First-principles data

| Compound | Space group | Case | experiment | Method | Remark | Result |
|---|---|---|---|---|---|---|
| Nb4CNS2 | P-3m1 | +1.2% shear strain between [1-100] and [0001] | - | DFT-PBE | - | density of states within about 0.2 eV of the Fermi level 0.548 states/eV per atom; energy relative to the unstrained cell 0.587 meV/atom; shear stress 1.126 GPa |
| La6ZnSnC2 | P4/mmm | - | - | SevenNet-l3i5 (machine-learned potential) | - | volume 28.5 Å³/atom |
| ZnCd<sub>3</sub>Te<sub>2</sub>Se<sub>2</sub> | Pm | (001) in-plane biaxial strain of -1.5% | - | DFT-PBEsol | - | hole mass (harmonic mean over directions) 0.159 m_e; energy relative to the unstrained cell 3.246 meV/atom; mean in-plane stress, positive in tension -1.115 GPa |
| LaY<sub>2</sub>ScO<sub>6</sub> (lanthanum yttrium scandium oxide) | Cm | - | - | DFT-PBE | - | energy of formation -3.46 eV/atom |
| Cs<sub>3</sub>RbF<sub>4</sub> (cesium rubidium fluoride) | Cmmm | uniaxial [100] strain of +1.5% | - | DFT-PBE | - | longest distance from Rb to its first shell of neighbours 2.972 Å; mean transverse strain -0.484 % |
| MgNi<sub>2</sub>O<sub>4</sub> (magnesium nickel oxide) | Fd-3m | non-spin-polarized | - | DFT-PBEsol | - | lattice constant a 8.181 Å; density 4.990 g/cm³; mean distance to the nearest neighbour 1.942 Å |
| Hf<sub>3</sub>V<sub>2</sub>N<sub>5</sub> (hafnium vanadium nitride) | R-3m | uniaxial [0001] strain of +3% | - | DFT-PBE | - | computed band gap 0.00 eV |
| Ge5Si2C | P3m1 | +1.5% uniaxial strain along [11-20] | - | GFN1-xTB (tight binding) | - | computed band gap 0.00 eV |
| Sr2NbSnO6 | I4/m | - | - | DFT-PBEsol | - | density of states within about 0.2 eV of the Fermi level 0.185 states/eV per atom |
| Sn<sub>4</sub>S<sub>2</sub>SeTe | Pm | - | - | rev-vdW-DF2 | - | volume 27.6 Å³/atom |
| rhombohedral CrCl<sub>3</sub> | - | - | CrCl3 (P3212): volume = 22.60 Å³/atom (diffraction) | r2SCAN+rVV10 | - | volume 22.1 Å³/atom |
| PbCdS<sub>2</sub> (lead cadmium sulfide) | R-3m | same cell size and shape as PbCdSe<sub>2</sub> | - | DFT (LDA) | doubtful | mean electron mass 0.23 m_e |